| Formula | Symmetry | Case | Method | Result | observed |
|---|---|---|---|---|---|
| tetragonal Mn₂CoZnC | P4/mmm, tetragonal | - | DFT-PBE | formation energy from the elements 0.0 eV per atom | - |
| orthorhombic CsMgFeSe₃ | Cmcm, orthorhombic | - | DFT-HSE06 | calculated direct band gap 2.34 eV | - |
| hexagonal dinickel silicide | P6₄22, hexagonal | - | a learned potential, which relaxed it where DFT didn't | MLIP-optimized volume 10.71 Å³ per atom; formation energy after relaxation with a machine-learned potential only -0.405 eV per atom; energy above the hull after geometry optimization with a machine-learning force field alone 146 meV/atom | - |
| NaSr4N2I3 | R-3m | - | DFT-HSE06 | calculated direct band gap 2.94 eV | - |
| cubic Ru₂TiSi | Fm3̄m, cubic | - | DFT-HSE06 | calculated band gap 0.7 eV | band gap = 0.24 eV (polycrystal) |
| orthorhombic strontium azide | Fddd, orthorhombic | - | DFT-r2SCAN | density 2.73 g/cm^3; formation energy with respect to competing phases 60 meV/atom; crystal binding energy relative to isolated atoms 4.59 eV per atom | density = 2.73 g/cm³ |
| orthorhombic ZnFeVO₄ | Imma, orthorhombic | - | r2SCAN+U | formation energy from the elements -2.0 eV per atom | - |
| monoclinic CrTiF₅ | C2/m, monoclinic | - | DFT-PBE | density 3.09 g/cm^3; formation energy with respect to competing phases 75 meV/atom; crystal binding energy relative to isolated atoms 5.02 eV per atom; density of states at the Fermi level 0.29 per eV per atom | - |
| tetragonal Ba₂Sr₂Cu₂Fe₂O₉ | P4/mmm, tetragonal | - | DFT-r2SCAN | calculated band gap 0.2 eV | - |
| orthorhombic Al₂B₂P₂O₁₁ | Imm2, orthorhombic | - | DFT-PBE | density 1.39 g/cm^3; formation energy with respect to competing phases 42 meV/atom; crystal binding energy relative to isolated atoms 6.08 eV per atom | - |
| ThGeTe4 | Cmc21 | - | DFT-HSE06 | calculated direct band gap 1.22 eV | - |
| 6R-lead iodide | R3̄m, rhombohedral | - | r2SCAN+rVV10 | calculated band gap 2.6 eV | PbI2 (hexagonal, P-3m1): band gap = 2.57 eV |
| orthorhombic lithium tetrafluoroaurate | Fddd, orthorhombic | - | r2SCAN+U | net spin moment 0.0 μB/atom | - |
| Mg(OH)2 | Pmn21 | - | r2SCAN+D3 | density 2.57 g/cm^3; formation energy with respect to competing phases 54 meV/atom | Mg(OH)2 (brucite, P-3m1): density = 2.37 g/cm³ (298 K) |
| rhombohedral CrVF₆ | R3̄, rhombohedral | transition: Curie | PBE force theorem, mean field | mean-field Curie temperature from the magnetic force theorem 178 K | - |
| orthorhombic NaLi₂NbO₄ | Pnma, orthorhombic | - | DFT-HSE06 | net spin moment 0.0 μB/atom | - |